First-principles data

| formula | symmetry | system | observed | theory | remark | result |
|---|---|---|---|---|---|---|
| Cd6S5Se | P3m1 | - | - | DFT (PBEsol) | - | C13 43.58 GPa; C33 92.68 GPa; C44 14.53 GPa; Poisson's ratio (Voigt–Reuss–Hill average) 0.370; vL (polycrystal) 4.044 km/s; transverse wave speed cT in a polycrystalline solid 1.835 km/s |
| ZrTaNb2N4 | P-6m2 | - | - | DFT (PBEsol) | - | volume 10.7 Å3/atom |
| TiBNP | P-6m2 | - | - | rev-vdW-DF2 | - | formation enthalpy -0.65 eV per atom |
| InGaSSe | P-3m1 | +2.4% biaxial strain in the (0001) plane | - | HSE06@PBE | - | theoretical band gap 0.88 eV |
| BiSb | Fm-3m | - | - | DFT (PBEsol) | doubtful | electronic density of states near the Fermi level (within about 0.2 eV) 0.235 states/eV per atom; average electron speed at the Fermi level 6.744 10⁵ m/s |
| erniggliite (Tl2As2SnS6) | - | - | - | DFT (PBE) | without LO-TO splitting | top zone-centre optical mode 379 1/cm |
| CoAuIn4 | R-3m | -1.2% equibiaxial strain in (10-10) | - | DFT (PBE) | - | lattice strain perpendicular to the (10-10) planes 1.233 % |
| CsNa2 | P63/mmc | - | - | DFT-LDA | - | formation enthalpy -0.02 eV per atom |
| wurtzite AlP | - | - | AlP (F-43m): band gap 2.45 eV (300 K, indirect absorption edge) | HSE06@PBE | - | theoretical band gap 2.69 eV |
| Sn2GeTe3 | P-3m1 | -1.2% axial strain in the [1-100] direction | - | DFT (PBE) | - | volume 31.4 Å3/atom |
| TiMoCo | Ima2 | +1.2% equibiaxial strain in (100) | - | r2SCAN+rVV10 | - | theoretical band gap 0.00 eV |
| NbV3O8 | Immm | - | - | PET-OMat-S (machine-learned potential) | without LO-TO splitting | top zone-centre optical mode 799 1/cm |
| TaTe4 | P4/mcc | - | - | DFT (PBEsol) | without LO-TO splitting | top zone-centre optical mode 181 1/cm |
| W2MoO9 | Cmmm | - | - | PET-MAD-S 1.6 (machine-learned potential) | - | lowest optical-branch frequency at the BZ center (negative for an imaginary mode) -353.2 1/cm |
| Zn3PSb | Pmm2 | +1.2% equibiaxial strain in (001) | - | DFT-LDA | - | electronic density of states near the Fermi level (within about 0.2 eV) 0.162 states/eV per atom; average of the two in-plane principal stresses (tension taken as positive) 1.168 GPa |
| CoTi | P-3m1 | keeping the CoAl lattice | - | DFT (PBE) | - | electronic density of states near the Fermi level (within about 0.2 eV) 1.284 states/eV per atom; spin polarization around the Fermi energy -43.72 %; maximum site-projected spin moment 1.814 Bohr magnetons |
| CoSbS | P213 | -1.6% equibiaxial strain in (001) | unstrained CoSbS (Pmn21): volume 17.15 Å³/atom (diffraction) | DFT (PBEsol) | - | volume 15.5 Å3/atom |
| NbTiO4 | I-4m2 | - | - | HSEsol | - | net magnetic moment μ 0.10 μB per atom |
| BaCuRuAs2 | I-4m2 | - | - | DFT (PBEsol) | - | formation enthalpy -0.52 eV per atom |
| chalcopyrite ZnSnP2 | I-42d | - | band gap 1.45 eV (298 K) | PBE0@PBE | - | theoretical lowest direct band-gap energy E_dir 2.218 eV |
| Ru3RhCo2Al6 | Cmmm | +1.6% equibiaxial strain in (001) | - | r2SCAN meta-GGA | doubtful | E_strain 8.182 meV atom⁻¹ |
| V2Ni | Fm-3m | 6 GPa | - | r2SCAN meta-GGA | - | electronic density of states near the Fermi level (within about 0.2 eV) 1.736 states/eV per atom; average electron speed at the Fermi level 2.465 10⁵ m/s |
| Cd6SeSTe4 | P3 | -1.2% axial strain in the [1-100] direction | - | DFT (PBE) | - | effective mass of electrons 0.06 mₑ |
| ZrSe3 | P21/m | +1.5% axial strain in the [100] direction | - | GFN1-xTB (tight binding) | - | E_strain 1.350 meV atom⁻¹; uniaxial stress σ (positive in tension) 1.831 GPa |
| TaNbC2 | R-3m | +2% uniaxial strain along [11-20] | - | DFT (PBEsol) | - | volume 11.1 Å3/atom |
| ZrTiO4 | P21212 | -1.5% equibiaxial strain in (010) | - | PET-OMat-S (machine-learned potential) | - | E_strain 5.217 meV atom⁻¹; average of the two in-plane principal stresses (tension taken as positive) -4.951 GPa |
| Hf3ZrSe8 | - | 2D slab, under an in-plane biaxial strain of +2.25% | - | PBE0@PBE | - | ionization potential 6.62 eV |
| Hg6Si2O7 | - | 2D slab, uniaxial strain of -1.2% parallel to the shortest primitive vector | - | DFT (PBE) | - | a 5.675 Å; unit-cell parameter b 9.822 Å; average distance from each atom to its closest neighbor 1.831 Å; geometric thickness (center to center of the outermost atoms) 4.411 Å; shortest Hg–neighbor distance in the first coordination shell 2.102 Å; longest Hg–X distance (X = first-shell neighbor) 2.113 Å |
| AlB7N8 | Cmm2 | -2% uniaxial strain along [001] | - | PBE+D3(BJ) | - | longest N–X distance (X = first-shell neighbor) 1.494 Å; strain averaged over the two transverse directions 0.294 % |
| SnSi3 | P21/m | keeping the GeSi3 lattice | - | SCAN | doubtful | electronic density of states near the Fermi level (within about 0.4 eV) 0.102 states/eV per atom |
| Pd7AuIn4 | P-6m2 | at 8 GPa | - | SevenNet-l3i5 (machine-learned potential) | - | volume 16.5 Å3/atom |
| dolomite CaMgC2O6 | - | -2.4% equibiaxial strain in (0001) | - | DFT (PBEsol) | - | E_strain 8.577 meV atom⁻¹; average of the two in-plane principal stresses (tension taken as positive) -5.208 GPa |